1. La1 N4 Ti1 V1 in P2_1/c: r2SCAN volume 14.2 Å³ per atom
2. B1 F1 Mg1 O2 in P2_1/c: G0W0 from r2SCAN, before the exciton computed Eg (G0W0, no excitonic correction) 10.80 eV
3. Ga1 N3 Zn3 in P2/m: r2SCAN shear modulus μ 74 GPa, tensile modulus 192 GPa
4. LuAg3Br6 in P2/c, no spin: r2SCAN+rVV10 computed electronic band gap 1.45 eV
5. Co3 Cu1 Ge4 La2 in P-4m2: r2SCAN heat of formation -0.54 eV/atom
6. Sr3Cu2Tc3O10 in P-1: r2SCAN+U net magnetic moment μ 0.00 Bohr magnetons per atom
7. copper selenophosphate (Cu3PSe4) in Pmn2_1: HSE06 computed min. direct gap 1.08 eV, computed fundamental gap including spin–orbit effects 1.03 eV; vs measured: band gap 1.35 eV (optical band gap)
8. La2CuO4 in Cmce: r2SCAN+U heat of formation -2.92 eV/atom
9. O3 Sr1 Tc1 in Pm-3m: r2SCAN shear modulus μ 96 GPa, tensile modulus 246 GPa
10. Ba1 O5 Zn4 in Pca2_1: r2SCAN net magnetic moment μ 0.00 Bohr magnetons per atom
11. Re2 Si1 in Pnma: r2SCAN heat of formation -0.23 eV/atom
12. O5 Sb2 Sn2 in P2_1/c: r2SCAN+rVV10 heat of formation -1.51 eV/atom
13. Ga1 P4 Si2 Zn1 in C2: r2SCAN+rVV10 heat of formation -0.34 eV/atom
14. BiSc3Te6 in P2/m: r2SCAN+rVV10 net magnetic moment μ 0.00 Bohr magnetons per atom
15. orthorhombic cesium perchlorate: r2SCAN net magnetic moment μ 0.00 Bohr magnetons per atom
16. C1 Lu2 Mn1 N2 O3 (10-10) surface in P-6m2: r2SCAN+rVV10 E_surf 1.13 J m⁻²
17. Al1 B1 Ir6 Mn1 in F-43m: r2SCAN mass per unit volume 16.94 g/cm³, formation energy ΔEcp relative to the most competing phases 84 meV/atom, cohesive energy of the solid 6.54 eV/atom, N(EF) 0.53 per eV per atom
18. B8 Cr3 Ti1 in R3m, treated as non-magnetic: r2SCAN mass per unit volume 5.11 g/cm³, cohesive energy of the solid 5.88 eV/atom, N(EF) 0.365 per eV per atom
19. O5 Ru1 Si1 in P2: r2SCAN+rVV10 volume 11.9 Å³ per atom
20. Cu1 S2 Ti1 in P6_3/mmc: r2SCAN+rVV10 volume 15.3 Å³ per atom
21. Gd2 La6 O11 in Pm: r2SCAN computed electronic band gap 0.90 eV
22. YSnVS5 in P21/m: r2SCAN+rVV10 heat of formation -1.30 eV/atom
23. B4 Fe2 V1 in Immm: r2SCAN maximum atomic magnetic moment μ_max 2.15 μB, Js 0.00 T, magnitude of the spin polarisation P at the Fermi energy 0.00 %, energy advantage of parallel spin alignment over the best alternative arrangement -21.3 meV per magnetic atom
24. Au2 Co1 Te5 in P-1: r2SCAN+rVV10 heat of formation -0.09 eV/atom